DFT results

hybrid DFT (HSE06) run on Sr9LaPd4In2 in P1, no. 1, dopants close together finished: density of states within about 0.4 eV of the Fermi level = 0.491 states/eV per atom
DFT-PBEsol run on EuSeO3Cl in Pnma, no. 62 finished: density of states within about 0.4 eV of the Fermi level = 1.181 states/eV per atom, spin polarisation near the Fermi level = 98.10 %, largest spin moment on one atom = 6.061 μB
HSE06+D3(BJ) run on MoReSe4 in Pmmn, no. 59, two-dimensional (2D) nanosheet, 2 layers thick finished: work function = 4.30 eV
DFT-PBEsol run on AgCuO2 in P21/c, no. 14 finished: volume = 11.4 Å³ per atom [observed: volume 11.88 Å³/atom (diffraction)]
PET-MAD-S 1.6 (machine-learned potential) run on Sn2Ge5 in P1, no. 1, neutral Ge-on-Sn antisite (site 2 of 4), 28-atom host supercell, Sn-rich regime finished: formation energy = -0.10 eV
hybrid DFT (HSE06) run on Cu4Ge2SeS5 in P1, no. 1 finished: energy of mixing from Cu2GeSe3 and Cu2GeS3 in the Cc structure = 8.280 meV/atom
r2SCAN+D4 run on NaO2Br in P21/c, no. 14, substitutional Cl on the Br site, dopant: Cl, 25% finished: calculated widest gap near the Fermi level = 2.501 eV, calculated gap between filled and empty levels = 2.501 eV
DFT-PBEsol run on anti-Th3P4-type Y4Sb3, substitutional Si on the Sb site, 1/12 substitution finished: density of states within about 0.4 eV of the Fermi level = 0.853 states/eV per atom